First-principles data

formula	symmetry	case	method	remark	result	observed
pyrochlore Lu2V2O7	Fd-3m	+2.4% uniaxial strain along [110]	DFT-PBEsol	-	density of states within about 0.4 eV of the Fermi level 0.476 states/eV per atom; spin polarisation near the Fermi level 97.82 %; largest spin moment on one atom 0.897 μB; energy relative to the unstrained cell 4.201 meV/atom; uniaxial stress, positive in tension 5.112 GPa	unstrained Lu2V2O7 (Fd-3m): ordered moment 0.95 μB (powder, for V, 5 K, SQUID saturation moment per V)
RbCdP	P-6m2	-	DFT-r2SCAN	doubtful: two programs disagree under PBEsol	mean lattice thermal conductivity at 300 K 2.340 W/(m K); lattice thermal conductivity across the c axis at 300 K 2.836 W/(m K); lattice thermal conductivity along the c axis at 300 K 1.349 W/(m K); mean lattice thermal conductivity at 300 K with a single isotope of each element 2.369 W/(m K)	-
orthorhombic YAl	Cmcm	-	SCAN+rVV10	-	density of states within about 0.2 eV of the Fermi level 0.943 states/eV per atom; mean Fermi velocity 3.219 10⁵ m/s	-
AlB2	P6/mmm	-	r2SCAN+D3(BJ)	-	volume 8.3 Å³ per atom	-
orthorhombic RbBeCl3	Cmc21	-	PET-OMat-S (machine-learned potential)	-	formation energy -1.87 eV per atom	-
cubic Mg4Te3O	P-43m	-	DFT (LDA)	without LO-TO splitting	highest zone-center phonon frequency 406 cm⁻¹	-
CdHfO3	Cmcm	-	mBEEF	-	volume 12.3 Å³ per atom	-
LaGd2In	P4/mmm	-	DFT-HSE06	not the ground state	density of states within about 0.2 eV of the Fermi level 0.646 states/eV per atom; spin polarisation near the Fermi level -2.06 %; largest spin moment on one atom 7.276 μB	-